[GGA-PBEsol] AlInSiS in Cc (remark: doubtful): me* = 0.27 m_e
[GGA-PBEsol] sodium indium ruthenium hydride NaInRuH₆ in P312: static dielectric constant ε0 = 14.3
[HSE06 hybrid DFT] KNaSbH in P3m1: calculated bandgap = 1.43 eV
[HSE06 hybrid DFT] CaLaPdCu intermetallic in F-43m: DOS near EF (about ±0.2 eV) = 0.498 states/eV per atom, average vF = 6.340 10⁵ m/s
[r2SCAN meta-GGA] orthorhombic SrCuO₂: cell volume per atom = 14.2 Å³ per atom
[PBEsol+D3] Ba₃SSe₂ in Immm: cell volume per atom = 33.5 Å³ per atom
[DFT-LDA] barium zirconium palladium oxide Ba₂ZrPdO₆ in Fm-3m (remark: doubtful): me* = 0.38 m_e
[r2SCAN meta-GGA] GaPSSe₃ in P1: mass density = 3.972 g/cm3, mean nearest-neighbor separation = 2.177 Å, a-axis lattice constant = 5.759 Å, length of lattice vector b = 5.852 Å, lattice constant c = 6.108 Å, avg. NN distance at the Ga site (4 neighbors) = 2.398 Å
[AM05] yttrium silver germanide Y₂AgGe in Amm2: cell volume per atom = 23.4 Å³ per atom
[r2SCAN meta-GGA] ScZrNi₄Al₂ intermetallic in P-6m2: formation enthalpy = -0.62 eV per atom
[HSE06+D3(BJ)] Sn2ZrS3Se3 in P3m1, at 2 GPa: calculated bandgap = 1.01 eV
[GGA-PBEsol] InGaAl2Sb2As2 in Cm (remark: doubtful: the gap is so narrow that the bands may be inverted): me* = 0.04 m_e
[r2SCAN meta-GGA] Mg4AuCu in I422: DOS near EF (about ±0.2 eV) = 0.324 states/eV per atom
[GGA-PBEsol] gallium aluminum arsenide GaAl₆As₇ in R3m: lowest Γ-point phonon frequency excluding acoustic modes (imaginary reported as negative) = 37.38 cm⁻¹
[GGA-PBEsol] indium gallium aluminum arsenide InGa₂AlAs₄ in P3m1: cell volume per atom = 24.0 Å³ per atom
[DFT-LDA] VNi intermetallic in Cmmm: formation enthalpy = -0.15 eV per atom
[r2SCAN meta-GGA] HgAlSI in P3m1: me* = 0.27 m_e
[r2SCAN+D3(BJ)-ATM] NaLaSeS in C2/m (remark: doubtful): me* = 0.63 m_e
[PET-MAD-S 1.6 (machine-learned potential)] Mg₃Zn₅S₇Se in P3m1: formation enthalpy = -1.23 eV per atom
[HSE06 hybrid DFT] Al₂AsPSe₆Te₂ in P1, lattice fixed to that of Ga₂AsPSe₆Te₂: calculated minimum vertical band gap = 1.349 eV
[GGA-PBEsol] HgZn₃S₃Te in R3m: cell volume per atom = 22.5 Å³ per atom
[PBEsol+D4] KIBr₂ in R-3m: elastic constant C13 = 7.90 GPa, elastic constant C33 = 20.55 GPa, elastic constant C44 = 7.57 GPa, ν_VRH = 0.381, longitudinal wave speed cL in a polycrystal = 2.097 km s⁻¹, S-wave velocity of the polycrystalline material = 0.919 km s⁻¹
[MACE-MPA-0 (machine-learned potential)] Mg3HgS4 in P-43m: longitudinal wave speed cL in a polycrystal = 4.767 km s⁻¹, S-wave velocity of the polycrystalline material = 2.293 km s⁻¹, θD^el = 265.5 K
[SG4] orthorhombic lanthanum tantalate, -3% biaxial strain parallel to (100): cell volume per atom = 12.9 Å³ per atom [measured: unstrained LaTaO4 (Cmc21): volume 13.72 Å³/atom (diffraction)]
[r2SCAN meta-GGA] Y₃Ga intermetallic in P4/mmm: (ρλ)_ab = 17.79 10⁻¹⁶ Ω m², ρλ along the c-axis = 14.85 10⁻¹⁶ Ω m²
[r2SCAN meta-GGA] In₄Al₂AsSb₅ in P3m1, +2% biaxial strain parallel to (0001): cell volume per atom = 33.0 Å³ per atom
[r2SCAN meta-GGA] Ti₃MnFe₂ intermetallic in P4/mmm, at a pressure of 4 GPa: cell volume per atom = 12.6 Å³ per atom
[r2SCAN+rVV10] Ni₂AgAl₃ intermetallic in Cmmm: formation enthalpy = -0.39 eV per atom
[LAK] GeSi10C in P3m1, -3% biaxial strain in the (0001) plane, other dimensions held: calculated bandgap = 0.00 eV
[DFT-LDA] calcium indate in P2₁/m: cell volume per atom = 13.8 Å³ per atom
[PET-OMAD-S (machine-learned potential)] NaGeP in R3m: bulk modulus B = 39 GPa
[HSE06 hybrid DFT] zinc nickel phosphide ZnNiP in P4/nmm: elastic constant C33 = 282.1 GPa, elastic constant C44 = 65.58 GPa, ν_VRH = 0.306, longitudinal wave speed cL in a polycrystal = 5.793 km s⁻¹, S-wave velocity of the polycrystalline material = 3.064 km s⁻¹, θD^el = 432.9 K